Crystal & Space group & Method & Volume [Å³ per atom] & observed \\
\hline
monoclinic Bi$_3$AsS$_3$ & P2$_1$/m & r²SCAN+D3(BJ) & 27 & - \\
tetragonal ordered Ca$_2$Au$_3$InAl$_{3.5}$Ga$_{0.5}$ & I$\bar{4}$2m & PET-OMat-S (machine-learned potential) & 21 & - \\
tetragonal NaBeSb & P4/nmm & HSE06 & 21 & NaBeSb (P63/mmc): volume = 23.10 Å³/atom (diffraction) \\
monoclinic Si$_2$CGe & C2/m & MACE-MPA-0 (machine-learned potential) & 16 & - \\
Sc6PtSeS & P-6 & SevenNet-0 (machine-learned potential) & 19 & - \\
rhombohedral Pb$_4$SnSSe$_4$ & R3m & r²SCAN & 28 & - \\
tetragonal W$_2$FeB$_2$ & P4/mbm & GGA-PBEsol & 10 & - \\
La3NTeSe & P21/m & GGA-PBEsol & 29 & - \\